Computed values

crystal  symmetry  case  method  remark  result  experimental value
La5GaTe8  I-4  neutral La vacancy (site 2 of 2), supercell of 28 atoms  r²SCAN-L  -  calculated widest gap near the Fermi level 0.215 eV; calculated gap between filled and empty levels 0.000 eV  -
AgNiSO4F  P-1  neutral Ni vacancy (site 1 of 2), supercell of 32 atoms  HSE  -  calculated widest gap near the Fermi level 3.727 eV; calculated gap between filled and empty levels 0.165 eV; net spin moment of the cell 4 μB; largest spin moment on one atom 1.787 μB  -
Sn3PtS5Se3  Pm  -  HSE06+D3(BJ)  -  calculated widest gap near the Fermi level 1.284 eV; calculated gap between filled and empty levels 1.284 eV  -
cubic perovskite strontium titanate  -  substitutional P impurity at the Ti site, 1 out of 8  HSE  -  calculated widest gap near the Fermi level 3.447 eV; calculated gap between filled and empty levels 0.000 eV  undoped SrTiO3 (perovskite, Pm-3m): band gap 3.3 eV
RbGaH2  Pnma  Cs substituting for Rb, 1 in 16  HSE  -  calculated widest gap near the Fermi level 2.064 eV; calculated gap between filled and empty levels 2.064 eV  -
RbAuCdS2  Pcca  -  r²SCAN+D3(BJ)  -  calculated widest gap near the Fermi level 2.394 eV; calculated gap between filled and empty levels 2.394 eV  RbAuCdS2 (orthorhombic): band gap 2.81 eV
Fr2NaTlF6  Fm-3m  substitutional O impurity at the F site, x_O = 4.17%  GGA-PBEsol  -  calculated widest gap near the Fermi level 2.453 eV; calculated gap between filled and empty levels 0.000 eV  -
In3Ga2Al3N8  Cmm2  neutral Al on the Ga site (site 1 of 2), supercell of 32 atoms  HSE  -  calculated widest gap near the Fermi level 2.302 eV; calculated gap between filled and empty levels 2.302 eV  -
Sr3CaIrO6  R-3c  substitutional P impurity at the O site, 1 out of 24  evGW@r²SCAN  -  calculated widest gap near the Fermi level 2.441 eV; calculated gap between filled and empty levels 1.059 eV  -
polar orthorhombic zirconia  -  substitutional H impurity at the O site (4-fold site), x_H = 6.25%  AM05  -  calculated widest gap near the Fermi level 3.077 eV; calculated gap between filled and empty levels 0.000 eV  undoped ZrO2 (phase not stated): band gap 5.8 eV (indirect)
K2RuF2Cl4  C2/m  -  HSE  -  calculated widest gap near the Fermi level 2.275 eV; calculated gap between filled and empty levels 2.275 eV; largest spin moment on one atom 1.352 μB  -
ilmenite-type lithium niobate  R-3  substitutional Sb impurity at the Nb site, 1 out of 8  HSE  -  calculated widest gap near the Fermi level 5.267 eV; calculated gap between filled and empty levels 5.267 eV  undoped LiNbO3 (trigonal, R3c): band gap 4.2 eV (single crystal)
Sn3Ge4Te7  Cm  substitutional Pb impurity at the Sn site (site 3 of 3), 1 out of 12  M06-SX  doubtful: the cells may differ in a second way, such as a distortion that only some of them made, so their differences needn't come from the stated change  calculated widest gap near the Fermi level 0.673 eV; calculated gap between filled and empty levels 0.673 eV  -
Tl3SCl  C2/m  -  ωB97X  -  calculated widest gap near the Fermi level 4.524 eV; calculated gap between filled and empty levels 4.524 eV  -
InGa7TeSe7  P3m1  substitutional Sb impurity at the Se site (site 3 of 7), 1 out of 21  DD-RSH-CAM  -  calculated widest gap near the Fermi level 0.524 eV; calculated gap between filled and empty levels 0.086 eV; net spin moment of the cell 1 μB; largest spin moment on one atom 0.208 μB  -
ordered Si3.5Ge2.5C  C2  -  r²SCANh  -  calculated widest gap near the Fermi level 1.134 eV; calculated gap between filled and empty levels 1.134 eV  -
La2MoO6  P21/c  -  HSE  -  calculated widest gap near the Fermi level 3.885 eV; calculated gap between filled and empty levels 3.885 eV  La2MoO6 (I-42m): band gap 3.65 eV (powder, absorption edge from reflection spectrum)
ordered ZnS0.25Se0.75  P-4m2  substitutional Al impurity at the Zn site (next to 4 Se), 1 out of 16  HSE  -  calculated widest gap near the Fermi level 2.435 eV; calculated gap between filled and empty levels 0.000 eV  -
2H-tin disulfide  -  substitutional Ru impurity at the Sn site, 1 out of 9  DD-r²SCANH  -  calculated widest gap near the Fermi level 0.826 eV; calculated gap between filled and empty levels 0.000 eV; net spin moment of the cell 2 μB; largest spin moment on one atom 1.370 μB  undoped SnS2 (hexagonal, P-3m1): band gap 2.3 eV
wurtzite zinc telluride  -  -  DFT-LDA  -  calculated widest gap near the Fermi level 1.324 eV; calculated gap between filled and empty levels 1.324 eV  ZnTe (P63mc): band gap 2.3 eV (nanostructure, micro-photoluminescence of single nanowires at room temperature)
beta-copper(II) orthovanadate  -  substitutional Cl impurity at the O site (site 2 of 4), 1 out of 16  r²SCAN  not the ground state  calculated widest gap near the Fermi level 0.544 eV; calculated gap between filled and empty levels 0.000 eV  undoped Cu3V2O8 (phase not stated): band gap 2.28 eV (hydrothermal sample, PVP-assisted)
Ca2Bi2O7  Imma  substitutional Ge impurity at the Bi site (site 2 of 2), 1 out of 8  HSE  -  calculated widest gap near the Fermi level 1.145 eV; calculated gap between filled and empty levels 0.729 eV; net spin moment of the cell 1 μB; largest spin moment on one atom 0.234 μB  -
MgPb2S2Se  P-3m1  neutral Se on the Pb site, supercell of 24 atoms  HSE  -  calculated widest gap near the Fermi level 1.021 eV; calculated gap between filled and empty levels 1.021 eV  -
Cd6HgSeTe6  R3m  neutral Te vacancy (site 4 of 6), 42-atom cell  GGA-PBEsol  -  calculated widest gap near the Fermi level 0.531 eV; calculated gap between filled and empty levels 0.531 eV  -
WO3  Pm-3m  Sn substituting for W, 1 in 8  r²SCAN0  -  calculated widest gap near the Fermi level 1.679 eV; calculated gap between filled and empty levels 0.000 eV  undoped WO3 (P21/c): band gap 2.6 eV
orthorhombic lead zirconate  -  -  HSE  -  calculated widest gap near the Fermi level 3.871 eV; calculated gap between filled and empty levels 3.871 eV  -
Rb2GeCl4Br2  I4/mmm  neutral Rb vacancy, 36-atom cell  GAM  -  calculated widest gap near the Fermi level 1.553 eV; calculated gap between filled and empty levels 0.000 eV  -
RbMgIrCl6  P312  neutral Cl vacancy, supercell of 27 atoms  B1WC  -  calculated widest gap near the Fermi level 2.645 eV; calculated gap between filled and empty levels 2.645 eV; net spin moment of the cell 1 μB; largest spin moment on one atom 0.710 μB  -
cristobalite-like germanium diselenide  I-42d  substitutional Zn impurity at the Ge site, x_Zn = 25%  DD-RSH-CAM  -  calculated widest gap near the Fermi level 1.702 eV; calculated gap between filled and empty levels 1.702 eV  undoped GeSe2 (amorphous): optical gap 2.2 eV (optical absorption)
cubic lanthanum oxide  -  substitutional W impurity at the La site (site 1 of 2), 1 out of 16  HSE  -  calculated widest gap near the Fermi level 3.087 eV; calculated gap between filled and empty levels 1.345 eV; net spin moment of the cell 3 μB  La2O3 (C-form, Ia-3): optical gap 5.6 eV (film, onset of strong absorption, UV absorption edge)
CuAlSSe  I212121  -  PBEsol+D3(BJ)  -  calculated widest gap near the Fermi level 1.290 eV; calculated gap between filled and empty levels 1.290 eV  -
barium nickelate  P63mc  -  HISS  -  calculated widest gap near the Fermi level 4.013 eV; calculated gap between filled and empty levels 4.013 eV  -